Calculated properties

Formula  Symmetry  Case  Functional  Remark  Result  measured
chalcopyrite CuBSe$_{2}$  -  Cu-site Ti, substituted fraction x = 1/8  PBEsol+DMFT  -  largest lasting moment of a d shell in the paramagnet 2.520 μB; largest instantaneous moment of a d shell 2.704 μB  -
MoNi$_{2}$  P6/mmm  -  DFT-HSE06  -  density of states within about 0.4 eV of the Fermi level 0.628 states/eV per atom  -
NbC  Amm2  -  LAK  -  density of states within about 0.4 eV of the Fermi level 0.710 states/eV per atom  -
NaLiY$_{2}$F$_{8}$  Cmcm  neutral native Li interstitial, supercell of 24 atoms  DFT-HSE06  -  largest shift of a host atom 0.944 Å  -
TaMoN  P4/nmm  (110) surface plane, d$_{slab}$ = 4.3 Å  DFT-r2SCAN  -  surface energy 2.4 J/m2  -
Al$_{2}$PSb  R3m  (11$\bar{2}$0) surface plane, d$_{slab}$ = 10.3 Å  HSEsol  -  ionization energy 5.4 eV  -
Cu$_{2}$Al$_{3}$  P$\bar{3}$m1  Cu-site Ir, substituted fraction x = 1/12  BLYP  -  density of states within about 0.4 eV of the Fermi level 0.265 states/eV per atom  -
MgMn$_{6}$Sn$_{6}$  P6/mmm  -  AM05  -  density of states within about 0.4 eV of the Fermi level 0.644 states/eV per atom; spin polarisation near the Fermi level -27.34 %; largest spin moment on one atom 2.262 μB  ordered moment = 2.32 μB (powder, for Mn, 2 K, neutron diffraction)
ZrVGe  I4/mmm  (001) surface plane, d$_{slab}$ = 7.2 Å  r2SCAN+rVV10  -  surface energy 2.0 J/m2  -
CoNiZn2  Fm-3m  -  PET-OMat-S (machine-learned potential)  -  formation energy -0.1 eV/atom  -
AgSbO$_{3}$  C2/m  Sb-site Bi, substituted fraction x = 1/6  DFT-r2SCAN  doubtful  calculated widest gap near the Fermi level 0.446 eV  undoped AgSbO3 (phase not stated): band gap = 2.3 eV
BaCoGa$_{6}$  P4/mmm  -  r2SCAN+rVV10  -  density of states within about 0.4 eV of the Fermi level 0.486 states/eV per atom  -